First-principles data

## Li2BrI [R3m]
DFT-PBEsol results
static εr: 5.0

## scandium indium aluminum nitride (Sc2InAlN4) [Cm]
DFT-PBE results
static εr: 48.0

## beta-germanium(IV) nitride, +3% (0001) biaxial strain
r2SCAN+D3(BJ) results
static εr: 9.5
experiment: Ge3N4 (phase not stated): static permittivity = 6.5 (film)

## magnesium zinc oxide (Mg5ZnO6) [P2/m], [001]–[100] shear strain: +1.5%
DFT-PBE results
static εr: 12.8

## wurtzite zinc(II) sulfide, wurtzite-type initial configuration
DFT-PBE results
static εr: 9.2
experiment: ZnS (sphalerite, F-43m): static permittivity = 8.3 (mineral)

## CdMgTe2 [P3m1], +1.6% biaxial strain in the (0001) plane
DFT-PBEsol results
remark: doubtful
static εr: 9.7

## B1 rubidium bromide
revPBE results
static εr: 6.7
experiment: static permittivity = 5 (rock salt)

## layered hexagonal scandium mononitride
DFT-PBE results
remark: doubtful
static εr: 32.8
experiment: ScN (Fm-3m): static permittivity = 29.5 (film, spectroscopic ellipsometry)

## lithium hydrogen sulfide [Ama2], [001]–[010] shear strain: +2.25%
DFT-PBEsol results
static εr: 5.4

## indium scandium aluminum nitride (In3ScAl2N6) [P31m], uniaxially strained by -1.6% along [11-20]
DFT-PBE results
remark: doubtful
static εr: 11.8

## gallium aluminum phosphide (Ga2Al3P5) [I-4m2], at a pressure of 6 GPa
DFT-PBE results
static εr: 10.8

## Sc2InN3 [P-3m1], +3% biaxial strain in the (0001) plane
DFT (LDA) results
static εr: 56.6